Calculated properties

| crystal | space group | case | theory | calculated direct band gap [eV] | experimental value |
|---|---|---|---|---|---|
| Nowotny–Juza LiZnN (110) surface | - | 6.9 Å film | HSE06@PBE | 1.536 | bulk LiZnN (F-43m): band gap = 1.91 eV (at an unstated temperature) |
| orthorhombic ordered W<sub>0.5</sub>Mo<sub>0.5</sub>O<sub>3</sub> | Pmc2<sub>1</sub> | freestanding sheet, 2 layers | HSE06@PBE | 3.317 | - |
| monoclinic SiS<sub>2</sub> | P2<sub>1</sub>/c | - | LDA | 2.917 | - |
| monoclinic Ba<sub>2</sub>CaB<sub>2</sub>O<sub>6</sub> | C2/m | - | HSE06@PBE | 5.999 | - |
| trigonal MgCdSSe | P3m1 | - | PBE0@PBE | 2.983 | - |
| tetragonal Pb<sub>4</sub>SnS<sub>4</sub>Se (100) surface | I4mm | 8.5 Å film | GGA-PBEsol | 1.218 | - |
| rhombohedral Cs<sub>2</sub>HF (11-20) surface | R-3m | 4.3 Å film | GGA-PBEsol | 2.518 | - |
| rhombohedral ordered Ba<sub>0.5</sub>Ca<sub>0.5</sub>F<sub>2</sub> (11-20) surface | R-3m | 8.3 Å film | PW91 | 5.509 | - |
| monoclinic Zn<sub>3</sub>STe<sub>2</sub> (010) surface | Cm | 6.3 Å film | HSE06@PBE | 2.386 | - |
| chalcopyrite CuGaSe2 | I-42d | (110) surface, 3.9 Å film | HSE | 2.849 | bulk CuGaSe2 (I-42d): band gap = 1.6 eV |
| cubic AlN (110) surface | Fm-3m | 5.7 Å film | HSEsol | 1.940 | AlN (F-43m): smallest direct gap = 5.93 eV (film, spectroscopic ellipsometry) |
| orthorhombic Sn<sub>2</sub>CGe (100) surface | Pmn2<sub>1</sub> | 7.8 Å film | LDA | 0.505 | - |
| orthorhombic MgCdZn<sub>2</sub>O<sub>4</sub> | Amm2 | - | LDA | 0.619 | - |
| hexagonal AlVC<sub>2</sub> (11-20) surface | P6<sub>3</sub>mc | 8.2 Å film | GGA-PBEsol | 0.434 | - |
| GaN (10-10) surface | - | 5.6 Å film | HSE06@PBE | 3.086 | bulk GaN (P63mc): band gap = 3.39 eV (300 K) |
| 3C-SiC (110) surface | F-43m | 9.3 Å film, hydrogen-capped | GGA-PBE | 2.027 | bulk SiC (cubic, F-43m): smallest direct gap = 6.0 eV (300 K) |
| monoclinic Mo<sub>3</sub>SSe<sub>3</sub>Te<sub>2</sub> | Cm | - | PBE+D3(BJ) | 1.180 | - |
| tetragonal Al<sub>3</sub>P<sub>2</sub>As (100) surface | I-4m2 | 3.9 Å film | HSE06@PBE | 3.008 | - |
| Cd2HgS2Se | P3m1 | (11-20) surface, 4.3 Å film | BLYP | 1.923 | - |
| trigonal CdZnSSe (11-20) surface | P3m1 | 4.1 Å film | PBE0@PBE | 4.172 | Cd0.5Zn0.5S0.5Se0.5 (wurtzite, P63mc): band gap = 2.43 eV (film, 300 K, optical transmission) |
| InGa3P4 | P3m1 | (11-20) surface, 5.9 Å film | HSE06@PBE | 1.815 | - |
| trigonal Al<sub>5</sub>GaN<sub>6</sub> (10-10) surface | P31m | 14.1 Å film | HSE | 4.230 | - |
| trigonal ZrSSe | P-3m1 | - | PBE0@PBE | 2.959 | - |
| Zn2PI | R3m | - | rev-vdW-DF2 | 0.795 | - |